- ordered In0.5Ga0.5N [P3m1, no. 156], (0001) plane strained biaxially by +2%, remaining dimensions unchanged: GW (G0W0@PBE) calculated band gap 0.4 eV; vs experiment: In0.5Ga0.5N (alloy, wurtzite, P63mc): band gap = 1.75 eV (film, 295 K, optical absorption)
- beta-indium(II) selenide: PBE+D3(BJ) calculated band gap 0.4 eV; vs experiment: band gap = 1.28 eV
- Pd6GeSi2 [P-6, no. 174], at p = 9 GPa: SCAN density of states within about 0.2 eV of the Fermi level 0.209 states/eV per atom
- AsAlNSb [P3m1]: GGA-PBE calculated band gap 0.0 eV
- wurtzite GaAs [P63mc]: GFN1-xTB (tight binding) shear modulus (Hill average) 27.46 GPa, Young's modulus (Hill average) 70.26 GPa, elastic constant C11 94.39 GPa, elastic constant C12 35.75 GPa, elastic constant C13 25.40 GPa, elastic constant C33 116.3 GPa; vs experiment: GaAs (F-43m): shear modulus = 47 GPa (polycrystal, 298 K), Young's modulus = 117 GPa
- SnMgO2 [P4/nmm, no. 129]: LDA calculated smallest direct gap 1.670 eV
- ScTaCdAs [Pmmn]: r²SCAN density 8.311 g/cm³, mean distance to the nearest neighbour 2.618 Å, lattice constant a 3.498 Å, lattice constant b 5.484 Å, lattice constant c 8.607 Å, mean distance from the Cd site to its 6 nearest neighbours 2.928 Å
- Sr2HfSnO6 [I4/m], -3% biaxial strain in the (001) plane, other dimensions held: GGA-PBEsol calculated smallest direct gap 4.849 eV